Formula, Space group, System, Functional, Remark, Result, measured
ScMo2AlIn3, #42, -, r²SCAN, -, mean density of states in a window of roughly ±0.4 eV centred on EF 0.525 states/eV per atom; GH 63.22 GPa; E_VRH 162.4 GPa; excess enthalpy over a mechanical mixture of I4/mmm ScMo2Al4 and I4/mmm ScMo2In4 20.23 meV/atom; isotropic Poisson ratio (VRH) 0.284; aggregate compressional wave velocity VP 5.277 km s⁻¹, -
CrN, I4/mmm, "Sb substituting for Cr, 1 in 16", r2SCAN+rVV10, doubtful: it includes the strain energy of another functional's geometry, ΔE_sub 4.94 eV, -
Ca2PtP, -, "(010) thin film, thickness t ≈ 9 Å (ordered-cell indices), Sr substitution at the outermost Ca sites", HSE06, doubtful: this k-mesh is coarse for a metal, work function 2.69 eV, -
Pt5Cu, #12, -, MEAM (force field), -, lowest zone-centre optic mode frequency (negative when imaginary) 77.41 cm⁻¹, -
16H polytype of CdI2, #186, -, HSE06+D3, -, calculated smallest valence-to-conduction band gap at the same k-point 3.440 eV, "CdI2 (4-layer polytype, P-3m1): smallest direct gap 3.6 eV (film, 150 nm, 295 K, optical absorption)"
Pd9GaSn2, #107, "neutral Ga antisite on the Sn site (Ga_Sn) (site 2 of 2), 24-atom cell, μi = μi(pure element)", AM05, doubtful: it includes the strain energy of another functional's geometry, defect formation enthalpy ΔHf 0.11 eV, -
Pd3In2S2, #166, "neutral O at an interstitial site (O_i), 28-atom cell, μi = μi(pure element)", HSE06, doubtful: it includes the strain energy of another functional's geometry, defect formation enthalpy ΔHf 0.02 eV, -
MgB7, #12, "O incorporated on the B sublattice (O_B) (site 1 of 5), sublattice concentration 1/56", r²SCAN, doubtful: the result may have an error that comes from the set-up or the analysis, average distance from the dopant site to its 6 nearest neighbors 1.952 angstrom, -
AlB2-type TaB2, -, "Ce incorporated on the Ta sublattice (Ce_Ta), x_Ce = 12.5%", HSE06, -, mean density of states in a window of roughly ±0.4 eV centred on EF 0.297 states/eV per atom, -
FeCo3Al4, #123, "Ir incorporated on the Co sublattice (Ir_Co) (site 2 of 2), sublattice concentration 1/12", MACE-MPA-0 (machine-learned potential), -, ΔE_sub -0.62 eV, -
ordered ZnS0.25Se0.75, #115, "Cd incorporated on the Zn sublattice (Cd_Zn) (next to 4 Se), sublattice concentration 1/16", r²SCAN, -, unit-cell edge length a 3.979 angstrom; lattice constant c 11.24 angstrom; average distance from the dopant site to its 4 nearest neighbors 2.602 angstrom; relative variation of the volume per atom 1.543 %, -
BaAu2GeTe4, I222, "(010) surface, 11.9 Å film", HSE06, -, ionization potential 5.80 eV, -
Y3GeTe2, #164, "neutral H at an interstitial site (H_i), 24-atom cell, μi = μi(pure element)", PBEsol, -, defect formation enthalpy ΔHf 0.07 eV, -
alpha-TeO2, P41212, "P substituting for O, 6.25% P", PBEsol, -, net spin magnetisation per cell 1 Bohr magnetons; maximum local spin moment 0.398 Bohr magnetons, -
Mg5La4Y, #123, -, PBEsol, -, lowest zone-centre optic mode frequency (negative when imaginary) 48.87 cm⁻¹, -
MoCoNi, P3m1, -, PBEsol, -, unit-cell edge length a 2.602 angstrom; lattice constant c 6.211 angstrom; mass per unit volume 9.737 g/cm^3; average nearest-neighbour interatomic distance 2.509 angstrom; minimum atomic pair distance r_min 2.481 angstrom, -
SrCa2MgAu4, #166, -, r²SCAN, -, formation enthalpy -0.72 eV/atom, -
Ba2Pd4SnSb3, #115, -, rev-vdW-DF2, -, mean density of states in a window of roughly ±0.4 eV centred on EF 0.523 states/eV per atom, -
Y5ScAl4, #123, -, r2SCAN+SOC, -, mean density of states in a window of roughly ±0.2 eV centred on EF 0.640 states/eV per atom, -
Pb3SnSe4, C2/m, "(010) surface, 4.3 Å film", HSE06, -, E_vac − E_CBM 3.10 eV, -
YAuO2(10-10) slab, #194, d_slab = 12.2 Å, LDA, -, E_vac − E_CBM 3.05 eV, -
K2Cu3Se4O12, #2, "neutral Se vacancy (V_Se) (site 1 of 2), 42-atom cell, μi = μi(pure element)", HSE06, doubtful: it includes the strain energy of another functional's geometry, defect formation enthalpy ΔHf 4.78 eV, -
ZrTi2GeO8, Cmm2, "(100) surface, 9.7 Å film", HISS, -, calculated band-gap energy 3.72 eV, -
La2Ni2Ga(100) slab, #127, d_slab = 7.2 Å, HSE06, -, mean density of states in a window of roughly ±0.2 eV centred on EF 0.512 states/eV per atom, -
MgCN2, Pnma, "(010) surface, 8.1 Å film", r²SCAN, -, ionization potential 5.55 eV, -
Ti6SnSb2, P-62m, "(10-10) surface, 6.2 Å film", PET-OMAD-S (machine-learned potential), -, surface energy γ 1.57 J/m^2, -
ScPdP, Pnma, "neutral Pd-on-Sc antisite, 24-atom cell, from the pure elements", BEEF-vdW, doubtful: it includes the strain energy of another functional's geometry, defect formation enthalpy ΔHf 3.06 eV, -
4Hb-TaSe2, #194, "Ge incorporated on the Se sublattice (Ge_Se) (site 1 of 2), sublattice concentration 1/24", r2SCAN+rVV10, -, unit-cell edge length a 3.470 angstrom; lattice constant c 25.04 angstrom; average distance from the dopant site to its 3 nearest neighbors 2.584 angstrom; relative variation of the volume per atom -0.882 %, -
TiCoSi4, R-3m, "(11-20) surface, 9.0 Å film", r²SCAN, -, work function 4.53 eV, -
MoRu4Al3, #139, "Ag incorporated on the Ru sublattice (Ag_Ru), sublattice concentration 1/16", PET-MAD-S 1.6 (machine-learned potential), -, ΔE_sub 1.55 eV, -
YCo2Zn, R3m, "(11-20) surface, 8.0 Å film", HSE06, doubtful, work function 3.85 eV, -
Hf3N4(10-11) slab, #166, d_slab = 14.6 Å, optB88-vdW, doubtful: it includes the strain energy of another functional's geometry, surface energy γ 1.24 J/m^2, -